{"formula": "Si3CSn2", "sg": "P3m1", "case": "at 2 GPa", "xc": "GGA-PBEsol", "volume [Å3/atom]": 20.3}
{"formula": "ScGdO3", "sg": "#156", "xc": "MACE-MPA-0 (machine-learned potential)", "remark": "without LO-TO splitting", "ω_max(Γ) [cm⁻¹]": 532, "observed": "ScGdO3 (Pnma): highest zone-centre phonon 669 cm⁻¹ (single crystal, polarized Raman scattering at room temperature)"}
{"formula": "InGaS2", "sg": "#187", "xc": "MACE-MPA-0+D3(BJ) (machine-learned potential)", "volume [Å3/atom]": 24.1}
{"formula": "Ge3Si5", "sg": "#8", "xc": "GGA-PBE", "directionally averaged hole effective mass (harmonic mean) [m0]": 0.168}
{"formula": "B2NP", "sg": "P3m1", "xc": "PET-OMat-S (machine-learned potential)", "remark": "without LO-TO splitting", "ω_max(Γ) [cm⁻¹]": 1090}
{"formula": "MgCd2ZnO4", "sg": "#156", "case": "-1.5% biaxial strain parallel to (11-20)", "xc": "MACE-MPA-0 (machine-learned potential)", "volume [Å3/atom]": 14.4}
{"formula": "BScN2", "sg": "#115", "xc": "GGA-PBEsol", "remark": "without LO-TO splitting", "ω_max(Γ) [cm⁻¹]": 785}
{"formula": "RuCo2Si6", "sg": "P-3m1", "case": "+3% uniaxial strain along [0001], other dimensions held", "xc": "GGA-PBEsol", "average nearest-neighbour interatomic distance [Å]": 2.315, "shortest Ru–neighbor distance in the first coordination shell [Å]": 2.449, "distance from ruthenium to the furthest atom in its first coordination sphere [Å]": 2.570}
{"formula": "Ba2TiPbO6", "sg": "Amm2", "case": "-4.5% uniaxial strain along [100]", "xc": "MACE-MPA-0+D3(BJ) (machine-learned potential)", "volume [Å3/atom]": 14.8}
{"formula": "Pt", "xc": "PET-OMAD-S (machine-learned potential)", "isotropic shear modulus μ (Hill approximation) [GPa]": 39.67, "Young's modulus (Voigt–Reuss–Hill average) [GPa]": 113.3, "elastic modulus C11 [GPa]": 296.9, "elastic modulus C12 [GPa]": 246.9, "elastic modulus C44 [GPa]": 54.09, "observed": "shear modulus 61 GPa (polycrystal, 291 K, pure, cast), Young's modulus 168 GPa (isotropic), C11 347 GPa (cubic, single crystal, 298 K), C12 251 GPa (fcc), C44 76.5 GPa (fcc)"}
{"formula": "TiS", "sg": "#194", "xc": "GGA-PBE", "DOS near EF (about ±0.2 eV) [states/eV per atom]": 0.610, "Fermi-surface average of vF [10⁵ m/s]": 2.679, "ΔE relative to R-3m [meV atom⁻¹]": -88.17}
{"formula": "Sc4In3N7", "sg": "C2/m", "case": "-2% uniaxial strain along [010]", "xc": "HSE06", "computed smallest direct gap [eV]": 2.921}
{"formula": "MnCdTe2", "sg": "R3m", "case": "at 2 GPa", "xc": "GGA-PBEsol", "remark": "not the ground state", "volume [Å3/atom]": 30.9}
{"formula": "InN", "xc": "LDA", "volume [Å3/atom]": 14.9, "observed": "volume 15.39 Å³/atom (diffraction)"}
{"formula": "RuCo2NiSi8", "sg": "#160", "case": "(0001) in-plane biaxial strain of +2.25%, no out-of-plane cell relaxation", "xc": "GGA-PBE", "average nearest-neighbour interatomic distance [Å]": 2.349, "shortest Ru–neighbor distance in the first coordination shell [Å]": 2.433, "distance from ruthenium to the furthest atom in its first coordination sphere [Å]": 2.568}
{"formula": "LiFePO4", "sg": "#43", "case": "moments aligned ferromagnetically", "xc": "GGA-PBE", "volume [Å3/atom]": 10.7, "observed": "LiFePO4 (Pnma): volume 10.39 Å³/atom (293 K, diffraction)"}
{"formula": "LaPbAlTiO6", "sg": "#131", "xc": "PET-MAD-S 1.6 (machine-learned potential)", "volume [Å3/atom]": 11.5}
{"formula": "ZrCu", "sg": "#166", "xc": "EAM (force field)", "volume [Å3/atom]": 16.8}
{"formula": "sulvanite-type Cu3TaSe4", "case": "+2.4% [111] uniaxial strain", "xc": "GGA-PBEsol", "computed energy band gap [eV]": 1.53, "observed": "unstrained Cu3TaSe4 (P-43m): band gap 2.43 eV (powder, optical absorption)"}
{"formula": "WMo", "sg": "#74", "case": "relaxed from C2/m", "xc": "EAM (force field)", "volume [Å3/atom]": 15.9}
{"formula": "Ce2HfO6", "sg": "#71", "case": "+2% [100] uniaxial strain", "xc": "PET-OMat-S (machine-learned potential)", "volume [Å3/atom]": 12.7}
{"formula": "Mg2CdHgTe4", "sg": "#8", "xc": "PET-OMat-S (machine-learned potential)", "remark": "without LO-TO splitting", "ω_max(Γ) [cm⁻¹]": 247}
{"formula": "Sn3Ge3Si2", "sg": "Pmm2", "xc": "GGA-PBEsol", "lattice parameter along the a axis [Å]": 4.175, "cell parameter along the b axis [Å]": 4.211, "unit-cell parameter c [Å]": 11.95, "density [g cm⁻³]": 4.982, "average nearest-neighbour interatomic distance [Å]": 2.537}
{"formula": "TiAl2", "sg": "#65", "xc": "GGA-PBE", "lattice parameter along the a axis [Å]": 3.931, "cell parameter along the b axis [Å]": 12.15, "unit-cell parameter c [Å]": 4.007, "density [g cm⁻³]": 3.535, "average nearest-neighbour interatomic distance [Å]": 2.731, "shortest Al–neighbor distance in the first coordination shell [Å]": 2.716, "observed": "a = 3.959, b = 12.094, c = 4.032 Å (diffraction, on the paper's own axes); TiAl2 (I41/amd): density 3.512 g/cm³ (X-ray density)"}